Computed values

With r²SCAN, we obtain for Cs4VP2F2 (I4/mmm, No. 139) (remark: the magnetic order is undecided) a magnetic moment of 0.11 μ_B/atom. With r²SCAN, we obtain for RuSi2P4 (P1, No. 1) a theoretical direct gap E_g^dir of 1.92 eV. With r²SCAN, we obtain for YSbTe (Pnma) a G of 39 GPa and a Young's modulus (Y) of 96 GPa. Calculations on Li3RuO4 (P2/c, No. 13) with r²SCAN yield a heat of formation of -1.81 eV atom⁻¹. Experimentally, C5H10N2S2 (C2/c) has a volume of 9.10 Å³/atom (120 K, diffraction). Calculations on C5H10N2S2 (C2/c, No. 15) with r2SCAN+D4 yield a cell volume per atom of 8.9 Å³/atom. Calculations on Co9O8Cl2 (P-4m2) with r²SCAN yield a maximum magnetic moment on an individual atom of 2.31 μ_B, a net magnetization of 0.00 T and an energetic preference for ferromagnetism over the lowest-lying alternative ordering of -114 meV per magnetic atom. With r2SCAN+U, we obtain for CoSn(BO3)2 (R-3, No. 148) a G of 82 GPa and a Young's modulus (Y) of 213 GPa. Calculations on Ni2PtAl3 (P4/mmm, No. 123) with r²SCAN yield a theoretical energy band gap of 0.00 eV.